- tetragonal In4Al2Sb3As3 (#115): PET-OMat-S (machine-learned potential) atomic volume 30.8 A^3/atom
- trigonal CdS (cadmium sulfide) (#156): HSE atomic volume 25.5 A^3/atom; vs observed: CdS (F-43m): volume = 24.81 Å³/atom (diffraction)